Within r2SCAN meta-GGA, TaNbN2 in P3m1 (at 10 gigapascals) is found to have a lattice parameter a of 3.102 Å, a unit-cell parameter c of 18.09 Å, a theoretical density of 9.973 g/cm³, a mean distance to the closest neighbouring atom of 1.953 Å, a distance from nitrogen to the closest atom in its first coordination shell of 1.943 Å and a largest N–ligand distance in the first coordination shell of 2.093 Å.
low cristobalite (SiO2) was studied in DFT (PBE), where its lattice parameter a equals 5.092 Å, its unit-cell parameter c equals 7.111 Å, its theoretical density equals 2.165 g/cm³ and its mean distance to the closest neighbouring atom equals 1.625 Å. In experiments on it, a = 4.96, c = 6.94 Å (α-cristobalite) and the density is 2.26 g/cm³ (cristobalite, X-ray density, phase in fly ash sintered at 1200 C, X-ray diffraction).
AgCoGe2O6 in C2/c was studied in PBE+U, where its lattice parameter a equals 10.35 Å, its b-axis length equals 9.094 Å, its unit-cell parameter c equals 5.588 Å and its lattice angle β of the conventional cell equals 109.0 °.
Within DFT (PBE), Ba2SrTi3O9 in Pmm2 is found to have a lattice parameter a of 3.964 Å, a b-axis length of 11.89 Å, a unit-cell parameter c of 4.135 Å, a theoretical density of 5.536 g/cm³ and a mean distance to the closest neighbouring atom of 2.075 Å.
AlBN2 in P3m1 (at 20 gigapascals) was studied in DFT (PBE), where its lattice parameter a equals 2.786 Å, its unit-cell parameter c equals 9.215 Å, its theoretical density equals 3.528 g/cm³, its mean distance to the closest neighbouring atom equals 1.633 Å, its distance from boron to the closest atom in its first coordination shell equals 1.500 Å and its largest B–ligand distance in the first coordination shell equals 1.686 Å.
SrCaPt3O8 in R3m (under uniaxial strain of -0.8% in the [11-20] direction) was studied in DFT (PBE), where its lattice parameter a equals 6.351 Å, its unit-cell parameter c equals 15.83 Å, its theoretical density equals 7.618 g/cm³, its mean distance to the closest neighbouring atom equals 2.093 Å, its distance from strontium to the closest atom in its first coordination shell equals 2.390 Å and its largest Sr–ligand distance in the first coordination shell equals 2.543 Å.
Within PBE+D3(BJ), gamma-In2S3 (+1% (0001) biaxial strain) is found to have a lattice parameter a of 3.846 Å, a unit-cell parameter c of 8.881 Å, a theoretical density of 4.756 g/cm³, a mean distance to the closest neighbouring atom of 2.591 Å, a distance from sulfur to the closest atom in its first coordination shell of 2.529 Å and a largest S–ligand distance in the first coordination shell of 2.841 Å. When unstrained In2S3 (γ, P-3m1) is measured, a = 3.8, c = 9.04 Å (high-temperature modification). When unstrained In2S3 (γ, layered, P-3m1) is measured, the density is 4.75 g/cm³ (stabilised with As).
Within DFT (PBEsol), ZrTi3O8 in P2/m is found to have a lattice parameter a of 4.648 Å, a b-axis length of 3.030 Å, a unit-cell parameter c of 9.317 Å, a theoretical density of 4.592 g/cm³, a mean distance to the closest neighbouring atom of 1.969 Å and a lattice angle β of the conventional cell of 90.16 °.
zinc-blende CdSe in F-43m (-1.5% (111) biaxial strain) was studied in DFT (PBEsol), where its lattice parameter a equals 6.058 Å, its theoretical density equals 5.722 g/cm³, its mean distance to the closest neighbouring atom equals 2.621 Å, its distance from cadmium to the closest atom in its first coordination shell equals 2.621 Å, its largest Cd–ligand distance in the first coordination shell equals 2.629 Å and its relative change in the (111) interplanar spacing equals 1.373 %. In the lab, unstrained CdSe (zinc blende, F-43m) shows a = 6.077 Å (perpendicular to surface, X-ray diffraction). In the lab, unstrained CdSe (zincblende, F-43m) shows a density of 5.74 g/cm³ (300 K).
Within DFT (PBE), thortveitite-type Mg2As2O7 (+2% (001) biaxial strain) is found to have a lattice parameter a of 6.747 Å, a b-axis length of 8.849 Å, a unit-cell parameter c of 4.779 Å, a theoretical density of 3.728 g/cm³, a mean distance to the closest neighbouring atom of 1.782 Å and a distance from magnesium to the closest atom in its first coordination shell of 2.093 Å. As measured, Mg2As2O7 (C2/m) has a = 6.567, b = 8.524, c = 4.739 Å (X-ray diffraction, on the paper's own axes). As measured, unstrained Mg2As2O7 (thortveitite type, C2/m) has a density of 3.982 g/cm³ (directly measured density).
Within DFT (PBEsol), W3Mo3B2P2 in Amm2 is found to have a lattice parameter a of 3.071 Å, a b-axis length of 9.760 Å, a unit-cell parameter c of 8.438 Å, a theoretical density of 12.12 g/cm³, a mean distance to the closest neighbouring atom of 2.257 Å and a distance from tungsten to the closest atom in its first coordination shell of 2.303 Å.
Within DFT (PBEsol), MgZnSSe in P3m1 (under uniaxial strain of +1.6% in the [0001] direction) is found to have a lattice parameter a of 3.964 Å, a unit-cell parameter c of 13.31 Å, a theoretical density of 3.679 g/cm³, a mean distance to the closest neighbouring atom of 2.406 Å, a distance from selenium to the closest atom in its first coordination shell of 2.450 Å and a largest Se–ligand distance in the first coordination shell of 2.598 Å.
TaNb2P3 in I4/mmm was studied in DFT (PBEsol), where its lattice parameter a equals 3.549 Å, its unit-cell parameter c equals 15.11 Å, its theoretical density equals 8.025 g/cm³, its mean distance to the closest neighbouring atom equals 2.480 Å, its distance from phosphorus to the closest atom in its first coordination shell equals 2.472 Å and its largest P–ligand distance in the first coordination shell equals 2.600 Å.
Within DFT (PBEsol), LaScTa2O8 in Cm (-0.75% (001) biaxial strain) is found to have a lattice parameter a of 14.84 Å, a b-axis length of 3.860 Å, a unit-cell parameter c of 5.520 Å, a theoretical density of 7.094 g/cm³, a mean distance to the closest neighbouring atom of 1.972 Å and a distance from tantalum to the closest atom in its first coordination shell of 1.827 Å.
Within DFT (PBEsol), β-InGaO3 (+1.5% (010) biaxial strain) is found to have a lattice parameter a of 13.20 Å, a b-axis length of 3.201 Å, a unit-cell parameter c of 6.110 Å, a theoretical density of 6.113 g/cm³, a mean distance to the closest neighbouring atom of 1.913 Å and a distance from gallium to the closest atom in its first coordination shell of 1.842 Å.
hexagonal Ni2In in P63/mmc (at 4.5 GPa) was studied in r2SCAN meta-GGA, where its lattice parameter a equals 4.233 Å, its unit-cell parameter c equals 5.137 Å, its theoretical density equals 9.677 g/cm³, its mean distance to the closest neighbouring atom equals 2.485 Å, its distance from nickel to the closest atom in its first coordination shell equals 2.444 Å and its largest Ni–ligand distance in the first coordination shell equals 2.761 Å. Measurements on Ni2In (NiAs type, P63/mmc) at ambient pressure find a = 4.2 Å.
HgPNI2 in Amm2 (at 3 gigapascals) was studied in rev-vdW-DF2, where its lattice parameter a equals 3.830 Å, its b-axis length equals 9.953 Å, its unit-cell parameter c equals 6.959 Å, its theoretical density equals 6.252 g/cm³, its mean distance to the closest neighbouring atom equals 2.229 Å and its distance from iodine to the closest atom in its first coordination shell equals 3.010 Å.
AlB2-type ScB2 in P6/mmm (at 6 gigapascals) was studied in DFT (PBE), where its lattice parameter a equals 3.116 Å, its unit-cell parameter c equals 3.486 Å, its theoretical density equals 3.771 g/cm³, its mean distance to the closest neighbouring atom equals 2.034 Å, its distance from scandium to the closest atom in its first coordination shell equals 2.505 Å and its largest Sc–ligand distance in the first coordination shell equals 2.505 Å. Experiment gives ScB2 (AlB2 type, P6/mmm) at ambient pressure a = 3.146, c = 3.517 Å. Experiment gives ScB2 (hexagonal, P6/mmm) at ambient pressure a density of 3.67 g/cm³ (theoretical density).
AuGa3 in Amm2 was studied in DFT (PBEsol), where its lattice parameter a equals 5.969 Å, its b-axis length equals 2.882 Å, its unit-cell parameter c equals 8.267 Å, its theoretical density equals 9.485 g/cm³, its mean distance to the closest neighbouring atom equals 2.686 Å and its distance from gallium to the closest atom in its first coordination shell equals 2.679 Å.
Li3AuMn2O4 in Fddd was studied in PBE+U, where its lattice parameter a equals 6.705 Å, its b-axis length equals 7.629 Å and its unit-cell parameter c equals 19.26 Å.
Cu8Sb3As in P4mm was studied in DFT (PBEsol), where its lattice parameter a equals 3.914 Å, its unit-cell parameter c equals 12.00 Å, its theoretical density equals 8.570 g/cm³ and its mean distance to the closest neighbouring atom equals 2.538 Å.
Within DFT (PBEsol), β-BiF3 (+2% (001) biaxial strain) is found to have a lattice parameter a of 6.889 Å, a b-axis length of 7.315 Å, a unit-cell parameter c of 4.324 Å and a theoretical density of 8.108 g/cm³. Measurements on BiF3 (Pnma) find a = 6.56, b = 7.017, c = 4.845 Å (powder XRD, on the paper's own axes). Measurements on unstrained BiF3 (cubic, Fm-3m) find a density of 8.3 g/cm³ (298 K).
Within r2SCAN meta-GGA, Sn2CSi5 in Cmm2 (at 4 gigapascals) is found to have a lattice parameter a of 7.519 Å, a b-axis length of 7.656 Å, a unit-cell parameter c of 5.438 Å, a theoretical density of 4.136 g/cm³, a mean distance to the closest neighbouring atom of 2.183 Å and a distance from tin to the closest atom in its first coordination shell of 2.264 Å.
ilmenite-type MgSiO3 (-1% (0001) biaxial strain) was studied in DFT (PBE), where its lattice parameter a equals 4.748 Å, its unit-cell parameter c equals 13.79 Å, its theoretical density equals 3.714 g/cm³, its mean distance to the closest neighbouring atom equals 1.826 Å, its distance from silicon to the closest atom in its first coordination shell equals 1.782 Å and its largest Si–ligand distance in the first coordination shell equals 1.843 Å. As measured, unstrained MgSiO3 (akimotoite, R-3) has a density of 3.8 g/cm³. As measured, unstrained MgSiO3 (ilmenite, R-3) has a = 4.722, c = 13.56 Å (hexagonal setting, powder X-ray diffraction).
Within r2SCAN meta-GGA, Cu3VSe2S2 in Cmm2 is found to have a lattice parameter a of 7.618 Å, a b-axis length of 7.889 Å, a unit-cell parameter c of 5.476 Å, a theoretical density of 4.679 g/cm³, a mean distance to the closest neighbouring atom of 2.267 Å and a distance from selenium to the closest atom in its first coordination shell of 2.342 Å.
Nb2Co3Ag in R-3m was studied in DFT (PBE), where its lattice parameter a equals 4.854 Å, its unit-cell parameter c equals 12.59 Å, its theoretical density equals 9.127 g/cm³, its mean distance to the closest neighbouring atom equals 2.576 Å, its distance from niobium to the closest atom in its first coordination shell equals 2.826 Å and its largest Nb–ligand distance in the first coordination shell equals 3.089 Å.
Within DFT (PBEsol), Cr3MnSe4 in P2/m is found to have a lattice parameter a of 5.895 Å, a b-axis length of 3.589 Å, a unit-cell parameter c of 6.225 Å, a theoretical density of 6.643 g/cm³, a mean distance to the closest neighbouring atom of 2.527 Å and a lattice angle β of the conventional cell of 90.08 °.
Within DFT (PBEsol), PdCoOSe in R3m (under uniaxial strain of +0.75% in the [0001] direction) is found to have a lattice parameter a of 3.091 Å, a unit-cell parameter c of 19.92 Å, a theoretical density of 7.871 g/cm³, a mean distance to the closest neighbouring atom of 2.056 Å, a distance from cobalt to the closest atom in its first coordination shell of 2.014 Å and a largest Co–ligand distance in the first coordination shell of 2.243 Å.
Within DFT (PBEsol), WMoO6 in P4/nmm is found to have a lattice parameter a of 5.287 Å, a unit-cell parameter c of 7.977 Å, a theoretical density of 5.596 g/cm³ and a mean distance to the closest neighbouring atom of 1.810 Å.
A sheet of Sc2Ge2S5 was studied in DFT (PBE), where its lattice parameter a equals 3.787 Å, its mean distance to the closest neighbouring atom equals 2.609 Å and its thickness t measured between outermost atomic centres equals 12.18 Å.
Ta2As3P in Cm (under uniaxial strain of +1% in the [001] direction) was studied in DFT (PBEsol), where its lattice parameter a equals 9.208 Å, its b-axis length equals 3.325 Å, its unit-cell parameter c equals 7.774 Å, its theoretical density equals 9.902 g/cm³, its mean distance to the closest neighbouring atom equals 2.567 Å and its distance from arsenic to the closest atom in its first coordination shell equals 2.412 Å.
Within DFT (PBEsol), Mg2PtPb in P63/mmc (at 2 GPa) is found to have a lattice parameter a of 4.694 Å, a unit-cell parameter c of 8.343 Å, a theoretical density of 9.405 g/cm³, a mean distance to the closest neighbouring atom of 2.704 Å, a distance from magnesium to the closest atom in its first coordination shell of 2.702 Å and a largest Mg–ligand distance in the first coordination shell of 3.083 Å.